{"compound": "NaCl-type InAs", "method": "HISS", "V/N [Å³/atom]": 23, "measured": "InAs (F-43m): volume = 27.79 Å³/atom (diffraction)"}
{"compound": "hexagonal Mg6SeS5", "space_group": "P-62m, hexagonal", "method": "DFT-r2SCAN", "V/N [Å³/atom]": 18}